PBEsol predicts that monoclinic SnSi₃CGe₃ (Pm) (+2% biaxial strain parallel to (001)) has a density of states within about 0.2 eV of the Fermi level of 0.159 states/eV per atom, an energy relative to the unstrained cell of 7.193 meV/atom and a mean in-plane stress, positive in tension of 2.935 GPa.
LDA predicts that cubic ordered Ga₀.₂₅Sc₀.₇₅N (P4̄3m) has an energy of formation of -1.64 eV/atom.
PBE predicts that γ-tungsten(VI) oxide (under uniaxial strain of +1.6% in the [001] direction) (remark: doubtful: the cells may differ in a second way, such as a distortion that only some of them made, so their differences needn't come from the stated change) has a volume of 14.4 Å³/atom. Measurements on unstrained WO3 (P21/c) find a volume of 13.24 Å³/atom (diffraction).
r2SCAN gives monoclinic FeSn₃O₂F₁₀ (C2/m) a largest spin moment on one atom of 4.230 μB.
PBEsol predicts that orthorhombic NbTiSi₂ (Cmmm) (remark: doubtful) has a density of states within about 0.2 eV of the Fermi level of 0.519 states/eV per atom.
PBE+D3(BJ) gives rock-salt zinc oxide (+1.6% biaxial (001) strain at constant perpendicular cell length) a calculated band gap of 0.61 eV. In the lab, unstrained ZnO (adamantine, P63mc) shows a band gap of 3.3 eV (300 K).
r2SCAN+D3(BJ) predicts that rhombohedral cadmium chloride (CdCl₂) (R3̄m) (+1.5% shear, axes [11̄00] and [0001]) has an energy relative to the unstrained cell of 0.135 meV/atom and a shear stress of 0.111 GPa.
PBEsol gives B2 YZn (Pm3̄m) a volume of 21.8 Å³/atom. Experiment gives YZn (Pm-3m) a volume of 22.56 Å³/atom (diffraction).
LDA gives trigonal GeBiSb₃Te₇ (P3m1) (remark: doubtful: the gap is so narrow that the bands may be crossed or inverted) a calculated band gap of 0.04 eV.
PBEsol predicts that tetragonal diindium pentatelluride (In₂Te₅) (I4/m) has an energy of formation of -0.20 eV/atom. In experiments on In2Te5 (phase not stated), the formation enthalpy is -191.7 kJ/mol.
PBEsol gives monoclinic Ag₂PdSn (Pm) (-1.5% biaxial strain parallel to (100)) a volume of 17.0 Å³/atom.
PBE gives cubic PTO (Pm3̄m) a density of 8.050 g/cm³, a mean distance to the nearest neighbour of 2.149 Å, a lattice constant a of 3.969 Å and a mean distance from the Pb site to its 12 nearest neighbours of 2.806 Å. As measured, it has a = 3.97 Å (cubic). As measured, PbTiO3 (P4mm) has a density of 7.96 g/cm³.
LDA gives orthorhombic AgSb₂Au (Cmmm) (pressure: 4.5 GPa) a lattice constant a of 3.053 Å, a lattice constant b of 5.471 Å, a lattice constant c of 9.816 Å, a density of 11.11 g/cm³, a mean distance to the nearest neighbour of 2.887 Å and a shortest distance from Sb to its first shell of neighbours of 2.883 Å.
rigid-ion Morse (force field) gives SnSi2O6 (C2) (-2.4% biaxial strain in the (010) plane) (remark: doubtful: it relaxed to a cell whose proportions differ from the given one's by over 8%) a volume of 14.2 Å³/atom.
PBEsol gives tetragonal CaBGeO (P4/nmm) an energy of formation of -1.11 eV/atom.
MACE-MPA-0 (machine-learned potential) predicts that CsLuTi2O6 (P4/mmm) has a shear modulus (Hill average) of 51.26 GPa, a Young's modulus (Hill average) of 140.3 GPa, an elastic constant C11 of 267.8 GPa, an elastic constant C12 of 147.7 GPa, an elastic constant C13 of 106.2 GPa and an elastic constant C33 of 353.5 GPa.
PET-OMat-S (machine-learned potential) gives hexagonal NiPt (P6̄m2) a volume of 13.5 Å³/atom.
PET-OMat-S+D3(BJ) (machine-learned potential) predicts that tetragonal ordered Sc₀.₈In₀.₂N (I4/m) (-1.6% biaxial strain parallel to (100)) has a volume of 11.3 Å³/atom.
SevenNet-l3i5+D3(BJ) (machine-learned potential) predicts that monoclinic ZnHg₅S₆ (Pm) has a bulk modulus of 58 GPa.
optB88-vdW predicts that monoclinic ordered NiSi₀.₂₅Ge₀.₇₅ (Pm) (+0.8% biaxial strain parallel to (010)) has a density of states within about 0.2 eV of the Fermi level of 0.331 states/eV per atom.
PBEsol gives hexagonal ordered Si₀.₅Ge₀.₅ (P6₃/mmc) a longitudinal speed of sound in a polycrystal of 5.031 km/s, a transverse speed of sound in a polycrystal of 2.471 km/s and an elastic Debye temperature of 317.4 K.
PBEsol gives monoclinic Mg₂ZnO₃ (C2/m) (-3% biaxial (001) strain at constant perpendicular cell length) an energy relative to the unstrained cell of 24.19 meV/atom and a mean in-plane stress, positive in tension of -14.30 GPa.
PET-OMat-S (machine-learned potential) gives rock-salt scandium nitride (-3% biaxial (001) strain at constant perpendicular cell length) an energy relative to the unstrained cell of 34.55 meV/atom and a mean in-plane stress, positive in tension of -17.40 GPa.
HSE06@PBE predicts that α-LiAlO2 (R-3m) (-0.75% biaxial strain in the (0001) plane) has a calculated band gap of 8.55 eV.
PET-OMat-S+D3(BJ) (machine-learned potential) gives orthorhombic Mg₂CdO₃ (Immm) (+1.5% biaxial strain parallel to (001)) a volume of 11.0 Å³/atom.
PBEsol predicts that rhombohedral Ga₃Al₂As₄Sb (R3m) (+1.6% biaxial strain parallel to (0001)) has a strain normal to the (0001) plane of -0.770 %.
PBE gives rhombohedral TiTaB₂ (R3̄m) a volume of 11.9 Å³/atom.
PBEsol predicts that Pd2Ge (P63/mmc) has a density of 10.82 g/cm³, a mean distance to the nearest neighbour of 2.569 Å, a lattice constant a of 4.269 Å, a lattice constant c of 5.555 Å and a mean distance from the Pd site to its first shell of neighbours of 2.758 Å. Measurements on Pd2Ge (Fe2P type, P-62m) find a density of 10.69 g/cm³ (X-ray density).
HSE06@PBE gives trigonal K₂NaCl₃ (P3̄m1) (+0.75% biaxial strain parallel to (0001)) a calculated band gap of 6.39 eV.
PBEsol predicts that rhombohedral Ge₃Si₁₁ (R3m) (under uniaxial strain of -1% in the [0001] direction) has an energy relative to the unstrained cell of 1.152 meV/atom and a uniaxial stress, positive in tension of -1.774 GPa.
PBEsol predicts that GeSi2 (C2/m) (-1.5% biaxial strain in the (001) plane) has an energy relative to the unstrained cell of 5.309 meV/atom and a mean in-plane stress, positive in tension of -2.731 GPa.
PBE+D3(BJ) gives orthorhombic AlB₃N₄ (Pmm2) (pressure: 2 GPa) (remark: doubtful) a hole mass (harmonic mean over directions) of 1.154 m_e.